{"formula": "ordered In0.5Ga0.5Te", "sg": "P-6m2", "case": "neutral Te vacancy (VTe) (next to 3 Ga), cell size N_atoms = 32", "xc": "PBE+D3(BJ)", "calculated maximum bandgap in the neighbourhood of the Fermi energy [eV]": 0.446, "calculated HOMO-LUMO energy gap ΔE_HL [eV]": 0.446}
{"formula": "CaCH2O3Cl", "sg": "C2/m", "case": "substitutional Te impurity at the Cl site (TeCl), substituted fraction x = 1/4", "xc": "HSE06@PBE", "remark": "doubtful", "calculated maximum bandgap in the neighbourhood of the Fermi energy [eV]": 1.686}
{"formula": "wurtzite BeO", "sg": "P6_3mc", "xc": "HSE06@PBE", "calculated maximum bandgap in the neighbourhood of the Fermi energy [eV]": 9.511, "calculated HOMO-LUMO energy gap ΔE_HL [eV]": 9.511, "lab value": "band gap = 10.6 eV"}
{"formula": "MgO", "sg": "R-3m", "case": "substitutional P impurity at the O site (PO), -2.4% (111) epitaxial strain, dopant fraction 1/16", "xc": "HSE06", "calculated maximum bandgap in the neighbourhood of the Fermi energy [eV]": 3.785, "calculated HOMO-LUMO energy gap ΔE_HL [eV]": 0.000, "net magnetic moment of the simulation cell (spin only) [Bohr magnetons]": 1, "maximum local spin moment [Bohr magnetons]": 0.340, "lab value": "undoped MgO (Fm-3m): band gap = 7.77 eV (reflectance)"}